With r2SCAN meta-GGA, we obtain for cubic LiI a unit-cell edge length a of 6.001 Å. Measurements on it find a = 6 Å (rock salt, X-ray diffraction).

Calculations on a two-dimensional (2D) nanosheet of ordered AlSe<sub>0.5</sub>S<sub>0.5</sub> in R3m (2-layer) with PBE+D3(BJ) yield a cleavage energy of 0.29 J m⁻².

With MS2, we obtain for Ni<sub>2</sub>LuB<sub>2</sub>C(100) in I4/mmm (thickness t = 5.1 Å) (remark: doubtful: it includes the strain energy of another functional's geometry) a surface energy σ of 2.61 J m⁻².

With DFT-LDA, we obtain for a two-dimensional (2D) nanosheet of SnPbI<sub>6</sub> in R3 (2-layer) a calculated minimum direct energy gap of 0.814 eV.

Calculations on a Ge substitutional on Ga in GaIn<sub>2</sub>P<sub>3</sub> in Imm2 (on 1 of 5 sublattice sites) with DFT (PBEsol) yield a calculated largest gap near E<sub>F</sub> of 0.572 eV and a calculated occupied-unoccupied gap of 0.000 eV.

Calculations on Ir2CoAl in P-3m1 with DFT-LDA yield a density of states within about 0.4 eV of the Fermi energy of 0.900 states/eV per atom and a maximum atom-resolved spin moment of 1.613 μ_B.

With PET-OMat-S (machine-learned potential), we obtain for BiPt<sub>4</sub>Sb<sub>7</sub> in R3 a v<sub>t</sub> (polycrystal) of 2.121 km/s and a Debye temperature from elastic constants of 245.1 K.

Calculations on In in I4/mmm with DFT (PBEsol) yield a density of states within about 0.2 eV of the Fermi energy of 0.441 states/eV per atom and a mean magnitude of the group velocity on the Fermi surface of 15.26 10⁵ m/s.

Calculations on the (100) surface of Pd2GaSb in Pmn21 (7.4 Å film) with MACE-MPA-0 (machine-learned potential) yield a surface energy σ of 0.87 J m⁻².

With WC, we obtain for a two-dimensional (2D) nanosheet of Si<sub>3</sub>H in P-3m1 (thickness 1 layer) a CBM depth below vacuum of 3.79 eV.

Calculations on ordered In<sub>0.5</sub>Ga<sub>0.5</sub>P(11-20) in P3m1 (thickness t = 8.0 Å) with HSE06@PBE yield a calculated E<sub>g</sub> of 2.34 eV. Experiment gives bulk In0.5Ga0.5P (alloy, F-43m) a band gap of 1.9 eV (298 K, direct, random alloy (disordered Ga/In)).

Calculations on beta-GaLiO<sub>2</sub>(100) (thickness t = 13.5 Å) with PW91 yield a CBM depth below vacuum of 3.68 eV.

With DFT (PBEsol), we obtain for the (11-20) surface of TiRh in R-3m (10.2 Å film) a nearest-neighbor distance averaged over all atoms of 2.566 Å, an extent of the slab's atomic coordinates along the surface normal of 8.804 Å and a smallest interatomic separation of 2.468 Å.

With MACE-MPA-0 (machine-learned potential), we obtain for Ni<sub>4</sub>ScN<sub>5</sub> in P4/mmm an elastic stiffness constant C<sub>11</sub> of 117.4 GPa, an elastic stiffness constant C<sub>12</sub> of 107.6 GPa, an elastic stiffness constant C<sub>13</sub> of 92.15 GPa, an elastic stiffness constant C<sub>33</sub> of 207.2 GPa, an elastic stiffness constant C<sub>44</sub> of -213.4 GPa and an ω<sub>max</sub>(Γ) of the simulation cell of 530.5 cm-1.

Calculations on AlTi<sub>3</sub> in P6<sub>3</sub>/mmc with DFT (PBEsol) yield a calculated occupied-unoccupied gap of 0.000 eV.

With rev-vdW-DF2, we obtain for a two-dimensional (2D) nanosheet of orthorhombic GeSe (3-layer) an E<sub>vac</sub> − E<sub>VBM</sub> of 4.71 eV. In the lab, GeSe (orthorhombic (GeS-type, Pnma)) shows an ionisation energy of 5.47 eV (photoemission).

Calculations on an In substitutional on Sn (site 2 of 2) in Sn<sub>2</sub>PbC<sub>3</sub> in P3m1 (on 1 of 8 sublattice sites) with HSE03 (remark: doubtful) yield a total magnetization of the cell of 0.000 μ_B and a maximum atom-resolved spin moment of 0.000 μ_B.

Calculations on the (11-20) surface of Li3As in P6/mmm (11.3 Å film) with PBE+D3(BJ) yield an E<sub>vac</sub> − E<sub>VBM</sub> of 3.78 eV.

With BLYP, we obtain for NiRuMo<sub>6</sub> in Pm-3 a density of states within about 0.4 eV of the Fermi energy of 1.124 states/eV per atom.

With DFT (PBEsol), we obtain for Y substituting for Lu in LuH2 in I4/mmm (under -2% of biaxial strain in the (001) plane, 1 in 8) a substitution energy E<sub>sub</sub> of -0.04 eV.

Calculations on a neutral Sb-on-P antisite (site 2 of 2) in In3P2Sb in P3m1 (24-atom cell, from the pure elements) with MACE-MPA-0 (machine-learned potential) yield a formation enthalpy of 0.24 eV.

Calculations on Na<sub>3</sub>BN<sub>2</sub> in P2<sub>1</sub>/c with DFT (PBE) yield a unit-cell edge length a of 5.734 Å, a b of 7.999 Å, a cell parameter along the c axis of 7.913 Å and a conventional unit cell angle β of 111.3 deg. Measurements on it find a = 5.724, b = 7.944, c = 7.893 Å (X-ray powder diffraction, on the paper's own axes).

Calculations on Au<sub>2</sub>Y<sub>3</sub>(100) in P4/mbm (thickness t = 4.0 Å) with DFT (PBEsol) yield a WF of 3.26 eV.

With vdW-DF-cx, we obtain for ordered W<sub>0.5</sub>Mo<sub>0.5</sub>Te<sub>2</sub> in P-3m1 a calculated largest gap near E<sub>F</sub> of 0.747 eV and a calculated occupied-unoccupied gap of 0.747 eV.